Calculated properties

Q: What does DFT (LDA) give for monoclinic MnV2O6 (manganese metavanadate) [C2/m, #12]?
A: The largest atomic spin magnetic moment is 3.903 μB.

Q: What does DFT (PBE) give for cubic C (carbon) [Fd-3m, #227] (+0.5% biaxial strain in the (001) plane)?
A: The minimum optical phonon frequency ω_min at the Γ point (imaginary modes negative) is 1278 cm⁻¹, the average high-frequency dielectric constant is 5.872, the directionally averaged long-wavelength refractive index is 2.423 and the birefringence Δn (ne − no) is -0.015.
In the lab, unstrained C (diamond, Fd-3m) shows an electronic permittivity of 5.66 (square of refractive index) and a refractive index of 2.42 (visible light). In the lab, unstrained C (graphite, P63/mmc) shows a size of the birefringence of 0.5 (single crystal).

Task: estimate the SevenNet-l3i5 (machine-learned potential) result for triclinic BaFe2P2O8 [P-1, #2] (+1.6% uniaxial strain along [010]) (remark: doubtful).
Answer: elastic strain energy 1.010 meV atom⁻¹ and uniaxial stress σ (positive in tension) 1.639 GPa

Q: What does PET-OMat-S (machine-learned potential) give for hexagonal MnS (manganese(II) sulfide) [P6_3/mmc, #194] (-2.4% uniaxial strain along [11-20], other dimensions held)?
A: The elastic strain energy is 2.676 meV atom⁻¹ and the uniaxial stress σ (positive in tension) is -2.656 GPa.

Q: What does DFT (r2SCAN) give for orthorhombic YHf2Zr [Pmm2, #25] (+2.4% uniaxial strain along [001]) (remark: without LO-TO splitting)?
A: The highest Γ-point phonon frequency is 167 cm⁻¹.

Task: estimate the DFT (PBE) result for monoclinic Ge3Si3N8 [Cc, #9] (+2% biaxial strain in the (100) plane, other dimensions held).
Answer: elastic strain energy 12.71 meV atom⁻¹ and half-trace of the in-plane stress tensor (compression negative) 8.384 GPa

Task: estimate the DFT (PBE) result for tetragonal SrSnO3 (strontium stannate) [P4/mbm, #127] (+0.8% biaxial strain in the (001) plane).
Answer: volume per atom 13.9 A^3/atom
In experiments on unstrained SrSnO3 (Pnma), the volume is 13.13 Å³/atom (diffraction).

Q: What does DFT (PBEsol) give for trigonal Zr4Nb2C3N3 [P-3m1, #164] (+3.6% uniaxial strain along [11-20], other dimensions held)?
A: The nearest-neighbor distance averaged over all atoms is 2.260 Å, the d_min(C–first shell) is 2.220 Å and the maximum distance from C to its first-shell neighbors is 2.325 Å.

Task: estimate the RPBE result for rhombohedral Ba3IrMn2O9 [R3m, #160].
Answer: largest atomic spin magnetic moment 2.554 μB

Task: estimate the rev-vdW-DF2 result for cubic NbN (niobium mononitride) [Fm-3m, #225].
Answer: volume per atom 10.7 A^3/atom
Experimentally, it has a volume of 10.47 Å³/atom (diffraction).

Task: estimate the DFT (PBE) result for bcc Fe [Im-3m].
Answer: largest atomic spin magnetic moment 2.201 μB
Measurements on it find an ordered moment of 2.2 μB (bcc, for Fe, 0 K, neutron diffraction).

Task: estimate the DFT (PBE) result for tetragonal MgAl2ZrO6 [P4/mmm, #123] (remark: doubtful: it includes the strain energy of another functional's geometry).
Answer: formation energy from the elements -2.67 eV atom⁻¹

Q: What does DFT (PBE) give for trigonal GeSi2 [P-3m1, #164]?
A: The minimum optical phonon frequency ω_min at the Γ point (imaginary modes negative) is 72.47 cm⁻¹.

Task: estimate the DFT (PBEsol) result for orthorhombic Cs2In2Br3Cl3 [Fmm2, #42].
Answer: mass per unit volume 4.048 g/cm³, nearest-neighbor distance averaged over all atoms 2.884 Å, cell length a 10.87 Å, lattice constant b 11.39 Å, unit-cell parameter c 11.15 Å and average nearest-neighbor distance at the 6-coordinate In site 2.785 Å

Q: What does MACE-MPA-0 (machine-learned potential) give for hexagonal Ru5Pt3 [P-6m2, #187] (+2% biaxial strain in the (0001) plane, other dimensions held)?
A: The elastic strain energy is 25.29 meV atom⁻¹ and the half-trace of the in-plane stress tensor (compression negative) is 13.11 GPa.

Q: What does GW (G₀W₀@PBE) give for zinc-blende AlAs [F-43m] (-2% uniaxial strain along [111])?
A: The calculated minimum direct energy gap is 2.421 eV.
When unstrained AlAs (cubic, F-43m) is measured, the smallest direct gap is 2.95 eV.

Q: What does PET-OMAD-S (machine-learned potential) give for trigonal Mg2CdPAs [P3m1, #156]?
A: The C44 is 26.09 GPa.

Task: estimate the DFT (PBE) result for monoclinic HfZrGe2O8 [Cm, #8].
Answer: mass per unit volume 5.906 g/cm³, nearest-neighbor distance averaged over all atoms 1.950 Å, cell length a 10.97 Å, lattice constant b 3.855 Å, unit-cell parameter c 7.711 Å and β (conventional cell) 110.6 degrees

Task: estimate the DFT (PBEsol) result for monoclinic VP2 (vanadium diphosphide) [C2/m, #12].
Answer: mass per unit volume 4.679 g/cm³, nearest-neighbor distance averaged over all atoms 2.361 Å, cell length a 8.401 Å, lattice constant b 3.072 Å, unit-cell parameter c 7.113 Å and β (conventional cell) 119.2 degrees
Experimentally, VP2 (C2/m) has a density of 4.557 g/cm³ (X-ray) and a = 8.463, b = 3.105, c = 7.169 Å (Rietveld refinement of powder XRD, on the paper's own axes).

Task: estimate the SevenNet-0 (machine-learned potential) result for monoclinic TaNbAs2P2 [Cm, #8].
Answer: B0 142 GPa

Task: estimate the MACE-MPA-0 (machine-learned potential) result for Cu2Mn2AsSb [P4mm] (-1.2% uniaxial strain along [001]) (remark: not the ground state).
Answer: elastic strain energy 0.623 meV atom⁻¹ and uniaxial stress σ (positive in tension) -1.026 GPa

Q: What does DFT (r2SCAN) give for SrCeO3 [P3m1]?
A: The C13 is 71.24 GPa, the C33 is 126.8 GPa, the C44 is 58.92 GPa, the ν_VRH is 0.364, the polycrystalline P-wave velocity is 5.105 km/s and the polycrystalline transverse sound velocity is 2.359 km/s.

Q: What does DFT (PBEsol) give for monoclinic YLuSi2O7 [C2, #5]?
A: The formation energy from the elements is -3.29 eV atom⁻¹.

Task: estimate the PBE+D3(BJ) result for monoclinic Sb4As3I3 [C2/m, #12] (-1% biaxial strain in the (001) plane).
Answer: maximum distance from Sb to its first-shell neighbors 3.537 Å and strain along the (001) plane normal 1.281 %

Task: estimate the GLLB-SC result for Cd8S7Se [P3m1] (+1.5% uniaxial strain along [1-100]).
Answer: calculated Eg 1.85 eV

Task: estimate the DFT (PBE) result for C15 ZrZn2 [Fd-3m, #227].
Answer: volume per atom 16.9 A^3/atom
In the lab, ZrZn2 (Fd-3m) shows a volume of 16.86 Å³/atom (diffraction).

Q: What does PET-OMat-S (machine-learned potential) give for ScBN2 [R3m] (remark: without LO-TO splitting)?
A: The highest Γ-point phonon frequency is 966 cm⁻¹.

Task: estimate the DFT (PBEsol) result for cubic boron arsenide [F-43m, #216] (+1.12% shear strain between [110] and [001]) (remark: doubtful).
Answer: electron effective mass m* 0.29 mₑ

Q: What does DFT (PBE) give for cubic VCo3N [Pm-3m, #221] (+1.5% biaxial strain in the (001) plane)?
A: The volume per atom is 10.8 A^3/atom.

Q: What does DFT (PBE) give for tetragonal Al4P3As [P-4m2, #115] (+0.75% biaxial strain in the (001) plane)?
A: The elastic strain energy is 0.874 meV atom⁻¹ and the half-trace of the in-plane stress tensor (compression negative) is 0.897 GPa.

Q: What does DFT (PBE) give for orthorhombic TaNbSe5 [Pmn2_1, #31]?
A: The directionally averaged hole effective mass (harmonic mean) is 0.658 mₑ.

Task: estimate the DFT (PBEsol) result for gamma-GeTe [Pnma] (remark: doubtful).
Answer: nearest-neighbor distance averaged over all atoms 2.870 Å, cell length a 7.291 Å and shortest Ge nearest-neighbor distance 2.870 Å